According to PBEsol, zinc blende ZnTe has a volume of 28 Å³ per atom. Measurements on it find a volume of 28.22 Å³/atom (diffraction). According to LDA, HfN₆TiZr₄ (Pm) has a density of states within about 0.4 eV of the Fermi level of 0.344 states/eV per atom. According to r²SCAN, Cs2PtH3F3 (Fmm2) has a formation energy of -1.5 eV per atom. At the r²SCAN level, Mn2STe (P3m1) (remark: not the ground state) shows a largest spin moment on one atom of 4.516 μB. According to PBE, iron (Fm3̄m) (+0.8% biaxial strain in the (001) plane) (remark: doubtful) has a density of states within about 0.2 eV of the Fermi level of 1.759 states/eV per atom, a mean Fermi velocity of 3.486 10⁵ m/s, an energy relative to the unstrained cell of 1.883 meV/atom and a mean in-plane stress, positive in tension of 3.405 GPa. At the PBE level, wurtzite magnesium telluride (P6₃mc) (at 3 GPa) shows a lattice constant a of 4.494 Å, a lattice constant c of 7.311 Å, a density of 3.945 g/cm³, a mean distance to the nearest neighbour of 2.747 Å and a shortest distance from Mg to another atom of 2.747 Å. When MgTe (hexagonal, P63mc) at ambient pressure is measured, the density is 3.86 g/cm³. When MgTe (wurtzite, P63mc) at ambient pressure is measured, a = 4.53, c = 7.35 Å. At the PBE0 level, Al₂Bi₃In₂P (Pmm2) (+2.25% shear strain between [001] and [100]) shows a calculated band gap of 0.0 eV. According to CHGNet 0.3.0 (machine-learned potential), TiVO4 (R-3m) (remark: without LO-TO splitting) has a highest zone-center phonon frequency of 585 cm⁻¹.